First-principles data

| Formula | Symmetry | Case | Functional | Remark | Result | measured |
|---|---|---|---|---|---|---|
| B2CS | R3m | biaxial ε∥ = +1.2%, (11-20) plane | PBEsol | - | length of lattice vector a 2.914 Å; lattice constant c 14.99 Å; volumetric mass density 2.991 g/cm^3; mean NN distance 1.689 Å; distance from carbon to the closest atom in its first coordination shell 1.581 Å; largest C–ligand distance in the first coordination shell 1.716 Å | - |
| LiTiV2O6 | Cm | biaxial ε∥ = -0.8%, (100) plane | PBEsol | - | length of lattice vector a 12.44 Å; b 2.910 Å; lattice constant c 5.804 Å; volumetric mass density 4.108 g/cm^3; mean NN distance 1.935 Å; distance from titanium to the closest atom in its first coordination shell 1.879 Å | - |
| Ti2TaNbRu4 | P4/mmm | uniaxial strain ∥ [110]: -2% | r2SCAN | - | length of lattice vector a 4.371 Å; lattice constant c 6.297 Å; volumetric mass density 10.68 g/cm^3; mean NN distance 2.689 Å; distance from titanium to the closest atom in its first coordination shell 2.685 Å; largest Ti–ligand distance in the first coordination shell 2.702 Å | - |
| PtNiGeSi | P2_1 | - | PBE | - | length of lattice vector a 4.946 Å; b 4.601 Å; lattice constant c 5.146 Å; volumetric mass density 10.21 g/cm^3; mean NN distance 2.425 Å; conventional unit cell angle β 99.96 degrees | - |
| HfTe3 | - | two-dimensional (2D) nanosheet | PBEsol | - | length of lattice vector a 3.744 Å; b 5.906 Å; mean NN distance 2.903 Å; vertical height h between the lowest and highest atoms 6.768 Å | - |
| PbSiN2 | P3m1 | - | PBE+D3(BJ) | - | length of lattice vector a 3.123 Å; lattice constant c 7.123 Å; volumetric mass density 7.266 g/cm^3; mean NN distance 1.889 Å | - |
| SrCaNCl | R3m | biaxial ε∥ = +2.4%, (0001) plane | PBE | - | length of lattice vector a 3.874 Å; lattice constant c 20.40 Å; volumetric mass density 3.328 g/cm^3; mean NN distance 2.678 Å; distance from nitrogen to the closest atom in its first coordination shell 2.534 Å; largest N–ligand distance in the first coordination shell 2.616 Å | - |
| InGaSeTe | P-6m2 | - | PBE+D3(BJ) | - | length of lattice vector a 4.056 Å; lattice constant c 16.70 Å; volumetric mass density 5.459 g/cm^3; mean NN distance 2.612 Å | - |
| BaSrHf2O6 | P4/mmm | +2% uniaxial strain along [110] | PBE | doubtful: the cells may differ in a second way, such as a distortion that only some of them made, so their differences needn't come from the stated change | length of lattice vector a 5.945 Å; lattice constant c 4.172 Å; volumetric mass density 7.637 g/cm^3; mean NN distance 2.241 Å; distance from strontium to the closest atom in its first coordination shell 2.783 Å; largest Sr–ligand distance in the first coordination shell 3.122 Å | - |
| Na4Au3 | Cmmm | biaxial ε∥ = -0.5%, (001) plane | PBEsol | - | length of lattice vector a 4.933 Å; b 19.91 Å; lattice constant c 2.841 Å; volumetric mass density 8.127 g/cm^3; mean NN distance 2.841 Å; distance from gold to the closest atom in its first coordination shell 2.841 Å | - |
| Sc2AlIn3N6 | P1 | under an applied pressure of 7.5 GPa | PBE | - | length of lattice vector a 5.927 Å; b 5.937 Å; lattice constant c 6.404 Å; volumetric mass density 5.451 g/cm^3; mean NN distance 2.005 Å; distance from indium to the closest atom in its first coordination shell 2.108 Å | - |
| Pt3NiSi4 | Pmc21 | - | PBE | - | length of lattice vector a 3.557 Å; b 11.89 Å; lattice constant c 5.526 Å; volumetric mass density 10.75 g/cm^3; mean NN distance 2.391 Å; distance from nickel to the closest atom in its first coordination shell 2.363 Å | - |
| rock-salt VC | - | - | r2SCAN | - | length of lattice vector a 4.148 Å; volumetric mass density 5.857 g/cm^3; mean NN distance 2.074 Å | a = 4.166 Å (B1 (NaCl)), density 5.8 g/cm³ (NaCl type, X-ray density) |
| Pb3S2Se | P-3m1 | - | r2SCAN | - | length of lattice vector a 4.272 Å; lattice constant c 10.46 Å; volumetric mass density 7.678 g/cm^3; mean NN distance 3.008 Å | - |
| Mn6GaBi | P-6m2 | -0.8% uniaxial strain along [0001] | PBE | - | length of lattice vector a 5.431 Å; lattice constant c 4.240 Å; volumetric mass density 9.327 g/cm^3; mean NN distance 2.528 Å; distance from manganese to the closest atom in its first coordination shell 2.379 Å; largest Mn–ligand distance in the first coordination shell 3.052 Å | - |
| Fe5Si3 | P6_3/mcm | biaxial ε∥ = -2%, (0001) plane | PBE | - | length of lattice vector a 6.569 Å; lattice constant c 4.734 Å; volumetric mass density 6.823 g/cm^3; mean NN distance 2.289 Å; distance from iron to the closest atom in its first coordination shell 2.274 Å; largest Fe–ligand distance in the first coordination shell 2.832 Å | unstrained Fe5Si3 (hexagonal Mn5Si3-type, P63/mcm): a = 6.752, c = 4.741 Å (300 K, powder x-ray diffraction); unstrained Fe5Si3 (hexagonal, P63/mcm): density 6.55 g/cm³ |
| HfSnS4 | Cmmm | biaxial ε∥ = -1.5%, (001) plane | PBEsol | - | length of lattice vector a 8.325 Å; b 8.461 Å; lattice constant c 3.767 Å; volumetric mass density 5.325 g/cm^3; mean NN distance 2.499 Å; distance from sulfur to the closest atom in its first coordination shell 2.491 Å | - |
| Ni2PAs | C2/m | - | PBEsol | - | length of lattice vector a 11.50 Å; b 3.494 Å; lattice constant c 6.062 Å; volumetric mass density 7.114 g/cm^3; mean NN distance 2.293 Å; conventional unit cell angle β 121.1 degrees | - |
| Mg3ZnO4 | P4/mmm | - | PBEsol | - | length of lattice vector a 2.991 Å; lattice constant c 8.447 Å; volumetric mass density 4.445 g/cm^3; mean NN distance 2.102 Å; distance from oxygen to the closest atom in its first coordination shell 2.091 Å; largest O–ligand distance in the first coordination shell 2.132 Å | - |
| Sc2GeSiO7 | Cm | -3% biaxial strain in the (001) plane | PBEsol | - | length of lattice vector a 6.283 Å; b 8.354 Å; lattice constant c 4.947 Å; volumetric mass density 3.942 g/cm^3; mean NN distance 1.747 Å; distance from germanium to the closest atom in its first coordination shell 1.759 Å | - |
| Li2NbBiO6 | R-3 | biaxial ε∥ = +1.5%, (0001) plane | PBE | - | length of lattice vector a 5.346 Å; lattice constant c 14.29 Å; volumetric mass density 5.803 g/cm^3; mean NN distance 2.006 Å; distance from oxygen to the closest atom in its first coordination shell 1.988 Å; largest O–ligand distance in the first coordination shell 2.149 Å | - |
| Li2W2O7 | P-1 | biaxial ε∥ = +2%, (001) plane | r2SCAN | - | length of lattice vector a 5.175 Å; b 7.184 Å; lattice constant c 8.208 Å; volumetric mass density 5.895 g/cm^3; mean NN distance 1.839 Å; distance from oxygen to the closest atom in its first coordination shell 1.744 Å | Li2W2O7 (P-1): a = 5.056, b = 7.05, c = 8.29 Å (single crystal, single-crystal X-ray diffraction, on the paper's own axes) |
| Hf2TiRuN4 | Pmmm | under an applied pressure of 4 GPa | PBE | - | length of lattice vector a 3.149 Å; b 4.423 Å; lattice constant c 6.140 Å; volumetric mass density 10.91 g/cm^3; mean NN distance 2.177 Å; distance from hafnium to the closest atom in its first coordination shell 2.176 Å | - |
| Nb2Mo2CN3 | P2/m | uniaxial strain ∥ [010]: +2% | PBE | - | length of lattice vector a 5.097 Å; b 3.019 Å; lattice constant c 5.487 Å; volumetric mass density 8.491 g/cm^3; mean NN distance 2.182 Å; distance from carbon to the closest atom in its first coordination shell 2.180 Å | - |
| InGaCuO4 | R3m | - | PBEsol | - | length of lattice vector a 3.382 Å; lattice constant c 24.56 Å; volumetric mass density 6.392 g/cm^3; mean NN distance 1.972 Å; distance from indium to the closest atom in its first coordination shell 2.176 Å; largest In–ligand distance in the first coordination shell 2.244 Å | - |
| Ti5Al2C3 | R-3m | - | r2SCAN | - | length of lattice vector a 3.067 Å; lattice constant c 48.49 Å; volumetric mass density 4.153 g/cm^3; mean NN distance 2.258 Å; distance from titanium to the closest atom in its first coordination shell 2.073 Å; largest Ti–ligand distance in the first coordination shell 2.194 Å | a = 3.064, c = 48.23 Å (powder, X-ray diffraction) |
| alpha-MgSO4 | - | - | r2SCAN | - | length of lattice vector a 5.171 Å; b 7.875 Å; lattice constant c 6.426 Å; volumetric mass density 3.055 g/cm^3; mean NN distance 1.558 Å; distance from magnesium to the closest atom in its first coordination shell 2.003 Å | a = 5.175, b = 7.876, c = 6.495 Å (300 K, diffraction, on the paper's own axes), density 2.96 g/cm³ (orthorhombic) |
| TiCu | R-3m | - | PBEsol | - | length of lattice vector a 2.660 Å; lattice constant c 13.55 Å; volumetric mass density 6.685 g/cm^3; mean NN distance 2.660 Å | TiCu (amorphous): density 6.25 g/cm³ |
| InAl2N3 | Cc | -0.75% biaxial strain in the (010) plane | PBEsol | - | length of lattice vector a 9.665 Å; b 5.669 Å; lattice constant c 6.062 Å; volumetric mass density 4.942 g/cm^3; mean NN distance 1.923 Å; distance from nitrogen to the closest atom in its first coordination shell 1.870 Å | - |
| CsK2V8O17 | Cm | - | PBE+U | - | length of lattice vector a 16.02 Å; b 3.936 Å; lattice constant c 11.98 Å; conventional unit cell angle β 95.70 degrees | - |
| NbWP2Cl2 | P-6m2 | - | PBE+D3(BJ) | - | length of lattice vector a 2.996 Å; lattice constant c 13.27 Å; volumetric mass density 6.591 g/cm^3; mean NN distance 2.550 Å | - |
| YFe2 | P6_3/mmc | biaxial ε∥ = +2.25%, (0001) plane | PBEsol | - | length of lattice vector a 5.174 Å; lattice constant c 8.076 Å; volumetric mass density 7.116 g/cm^3; mean NN distance 2.640 Å; distance from yttrium to the closest atom in its first coordination shell 2.930 Å; largest Y–ligand distance in the first coordination shell 3.141 Å | - |